Calculated properties

| Formula | Space group | Case | lab value | Theory | Remark | Result |
|---|---|---|---|---|---|---|
| trigonal C6 Si2 V1 W3 | P3m1 | - | - | HSE06 | - | density of states within about 0.4 eV of the Fermi level 0.356 states/eV per atom |
| orthorhombic Ag1 Cu4 Li5 | Cmmm | -2.25% uniaxial strain parallel to [100] | - | HSE06 | - | calculated band gap 0.00 eV |
| cubic F6 Fe1 Nb1 | Fm-3m | - | - | PET-OMat-S (machine-learned potential) | - | shear modulus (Hill average) 22.88 GPa; Young's modulus (Hill average) 62.07 GPa; elastic constant C11 157.3 GPa; elastic constant C12 29.48 GPa; elastic constant C44 9.55 GPa; Poisson's ratio (Hill average) 0.356 |
| monoclinic ordered GeS₀.₂Se₀.₄Te₀.₄ | Cm | - | - | r²SCAN | - | lattice constant a 7.677 Å; lattice constant b 4.014 Å; lattice constant c 16.35 Å; density 5.352 g/cm³; mean distance to the nearest neighbour 2.625 Å; β of the conventional cell 95.22 ° |
| orthorhombic mercury(II) oxide | - | shear strain of +3.38% between the [100] and [001] directions | - | r2SCAN+D3(BJ) | doubtful: two programs disagree under rVV10 | calculated smallest direct gap 1.969 eV |
| triclinic Ge1 Hg3 O4 | P1 | - | - | LDA | doubtful | hole mass (harmonic mean over directions) 1.058 m_e |
| rhombohedral ordered Hg₀.₇₅Zn₀.₂₅S | R3m | - | - | SevenNet-0 (machine-learned potential) | without LO-TO splitting | top optical phonon 287 cm⁻¹ |
| NaCl-type yttrium monoselenide | - | - | volume = 23.19 Å³/atom (diffraction) | PBEsol | - | volume 23.0 Å³ per atom |